We ran AM05 on tetragonal Zr8Co2NiPd in P422 and found that its mean atomic volume is 18 Å³ per atom. We ran DFT-r2SCAN on tetragonal CaCuPtSi2 in I-4m2 and found that its computed band gap is 0.0 eV. When monoclinic AgCuGa2Se2Te2 in C2 is calculated with SevenNet-l3i5 (machine-learned potential), the formation energy from the elements is -0.4 eV atom⁻¹. When tetragonal BaMgAsBr in P4/nmm is calculated with vdW-DF2, the effective mass of electrons is 0.29 mₑ. When monoclinic Ba2MgIn3 in Cm is calculated with N12, the mean density of states in a window of roughly ±0.2 eV centred on E_F is 0.567 states/eV per atom. We ran DFT-PBEsol on monoclinic CdMg3Se2STe in Cm (remark: without LO-TO splitting) and found that its highest-frequency Γ mode without LO–TO splitting is 306 cm-1. When rhombohedral Cd4MgSeTe4 in R3m is calculated with DFT-PBEsol, the lowest Γ-point phonon frequency excluding acoustic modes (imaginary reported as negative) is 20.56 cm-1, the lattice thermal conductivity at 300 K, averaged over x, y and z is 4.023 W m⁻¹ K⁻¹, the κ_ph(300 K) perpendicular to the c axis is 4.263 W m⁻¹ K⁻¹ and the Tr(κ_L)/3 at 300 K with zero isotopic mass variance is 4.087 W m⁻¹ K⁻¹. When tetragonal Ti2Ni5Pd in I4/mmm is calculated with DFT-PBEsol, the mean density of states in a window of roughly ±0.4 eV centred on E_F is 0.798 states/eV per atom, the polycrystalline shear modulus in the Voigt-Reuss-Hill approximation is 106.5 GPa, the Young's modulus (Voigt–Reuss–Hill average) is 273.9 GPa, the Γ-point frequency of the computational cell's topmost phonon branch is 297.2 cm-1, the E_mix (ref. TiNi3 and TiPd3, both Pm-3m) is 32.85 meV per atom and the Hill-averaged Poisson ratio is 0.286. We ran DFT-PBEsol on rhombohedral InGa2AlSb4 in R3m and found that its mean atomic volume is 30 Å³ per atom. We ran DFT-PBEsol on CsPSO2 in Immm and found that its mean atomic volume is 25 Å³ per atom. Experimentally, CsPSO2 (P21/c) has a volume of 23.69 Å³/atom (diffraction). When rhombohedral ScGaZnO4 in R3m (+1.5% (0001) biaxial strain) is calculated with MS-PBEl, the energy difference ΔE with respect to the unstrained lattice is 3.923 meV per atom and the avg. in-plane stress (+ = tension) is 3.805 GPa. When monoclinic Ca2Sb2O7 in C2/m is calculated with DFT-HSE06, the formation energy from the elements is -2.0 eV atom⁻¹.